DFT results

a hybrid's calculation of manganese's light (HSE06 ΔSCF on r²SCAN+U's structure, scaled to measurement) gives Li2Ag4Ca3Mg3F18 (P4/mbm) (ion: Mn2+) an energy of Mn²⁺'s emission of 2.23 eV.
DFT-r2SCAN gives rhombohedral Al4Ta2C5 (#166) an energy of formation of -0.35 eV per atom.
DFT-r2SCAN predicts that a (0001) slab of trigonal Ga9Ge2SiBiAs5 (#156) has a surface energy of 0.37 J/m².
DFT-r2SCAN predicts that orthorhombic Ti4BaN4 (#65) has a density of 4.54 g/cm³, a cohesive energy of 5.90 eV/atom and a states at Fermi level of 0.602 per eV per atom.
DFT-r2SCAN gives a (021) slab of monoclinic MgCu3LiSi2S7 (#9) (remark: may be polar) a surface energy of 0.53 J/m².
DFT-r2SCAN gives the (20-21) surface of Nb3IrAl2 (P6/mmm) a work function of 4.36 eV.
DFT-HSE06 gives triclinic Hf16PtZn15O48 (#1) an energy of formation of -2.68 eV per atom.
r²SCAN+rVV10 gives CsSrRu4As4 (P4/mmm) a volume of 21.7 Å³ per atom.
DFT-PBEsol predicts that Rh2TiGa (C2/m) has a density of 9.67 g/cm³ and a states at Fermi level of 0.30 per eV per atom.
r²SCANh gives monoclinic Os3Ca2O8 (#8) a volume of 12.4 Å³ per atom.
r²SCAN+U predicts that tetragonal CrPbO4 (#88) has a density of 6.40 g/cm³ and an energy above competing phases of 9 meV/atom. Measurements on CrPbO4 (crocoite, P21/c) find a density of 6.108 g/cm³ (calculated from X-ray cell).
r²SCAN+rVV10 predicts that orthorhombic Tc3Ge2As (#19) has a density of 9.79 g/cm³, an energy above competing phases of 41 meV/atom, a cohesive energy of 5.38 eV/atom and a states at Fermi level of 0.72 per eV per atom.
r²SCAN+rVV10 predicts that triclinic Sn8In16Zn7MnSb31I (#1) has a bulk modulus of 45 GPa.
DFT-r2SCAN predicts that the (001) surface of TaPt5Be (P4/mmm) has a work function of 5.09 eV.
the study of doping limits (r²SCAN+rVV10, against HSE06's band edges) gives Se5S (C2) a p-type doping limit above the valence-band top of -0.53 eV.
r²SCANh predicts that triclinic Hg10CuGdSe4S8 (#1) has a largest atomic moment of 6.99 μB and a magnetisation of 0.13 T.
DFT-r2SCAN predicts that H-type La2Si2O7 has a calculated band gap of 5.37 eV.
r²SCAN+U gives monoclinic W2FeK6O12 (#12) a shear modulus of 11 GPa and a Young's modulus of 31 GPa.
the study of adsorption in HSE06+D4 (starting from r²SCAN+rVV10's structures) gives a (111) slab of B-V2O5 an adsorption energy of H by HSE06+D4 of -1.51 eV.
r²SCAN+rVV10 predicts that monoclinic Ga2Cs3BTe2S4 (#15) has a density of 3.97 g/cm³, an energy above competing phases of 73 meV/atom and a cohesive energy of 3.68 eV/atom.
DFT-HSE06 gives monoclinic NaAgAl2(CO3)2(OH)4 (#12) a calculated least direct gap of 5.27 eV and a calculated band gap with spin-orbit coupling of 5.06 eV.
the study of doping limits (r²SCAN, against HSE06's band edges) gives perovskite ZrBaS3 (#62) a p-type doping limit above the valence-band top of -0.08 eV and a n-type doping limit below the conduction-band bottom of -0.87 eV.
DFT-r2SCAN predicts that monoclinic V3O7 (#5) has an energy of formation of -2.47 eV per atom. As measured, V3O7 (C2/c) has a formation enthalpy of -2327.9 kJ/mol, or -2.4127 eV/atom (298 K).
DFT-r2SCAN predicts that monoclinic HfSc4MgN6 (#12) has a volume of 11.3 Å³ per atom.